[r2SCAN] Os2ThB2 (space group Fddd), +1.5% (010) biaxial strain: unit-cell edge length a = 6.693 Å, b-axis length = 8.976 Å, lattice constant c = 10.29 Å, density ρ = 13.63 g/cm^3, mean distance to the closest neighbouring atom = 2.265 Å, minimum distance from B to its nearest neighbors = 2.120 Å
[PBE] Cr2MgO4 (space group I41/amd): unit-cell edge length a = 5.977 Å, lattice constant c = 8.264 Å, density ρ = 4.327 g/cm^3, mean distance to the closest neighbouring atom = 1.986 Å [observed: a = 5.896, c = 8.321 Å (10 K, high-resolution neutron powder diffraction); Cr2MgO4 (spinel, Fd-3m): density = 4.43 g/cm³ (calculated X-ray density)]
[r2SCAN] ordered Mg0.5Cd0.25Zn0.25O (space group P3m1), P3m1-type order, 20% pairs of dissimilar atoms: unit-cell edge length a = 3.326 Å, lattice constant c = 10.78 Å, density ρ = 4.671 g/cm^3, mean distance to the closest neighbouring atom = 1.991 Å
[PBEsol] willemite-II Si3N4, uniaxial strain ε = +2% along [111]: unit-cell edge length a = 6.483 Å, density ρ = 3.421 g/cm^3, mean distance to the closest neighbouring atom = 1.748 Å, minimum distance from N to its nearest neighbors = 1.746 Å, distance from nitrogen to the furthest atom in its first coordination sphere = 1.762 Å, average lateral strain = -0.361 % [observed: unstrained Si3N4 (phase not stated): density = 3190 kg/m³, or 3.19 g/cm³ (298 K)]